Computed values

GaP (gallium phosphide), (110) facet, 5.8 Å slab
functional: PBEsol
VBM depth below vacuum: 5.4 eV
measured: ionisation energy = 6.01 eV ((110) face)

trigonal MgCd3Zn2S6 (P3m1), Al atom occupying a Zn lattice site (site 2 of 2), on 1 of 6 sublattice sites
functional: PBEsol
remark: doubtful
total spin magnetic moment of the cell: 0.000 μ_B
maximum site-projected spin moment: 0.000 μ_B

tetragonal WO3 (tungsten trioxide) (P4/mmm), neutral W self-interstitial, 32-atom supercell at -0.5% equibiaxial strain parallel to (001), W-rich growth conditions
functional: PBE
remark: doubtful: it includes the strain energy of another functional's geometry
ΔEf: 3.3 eV

trigonal BeCdHgSe3(11-20) (P3m1), 4.1 Å slab
functional: PET-MAD-S 1.6 (machine-learned potential)
surface energy σ: 0.2 J m⁻²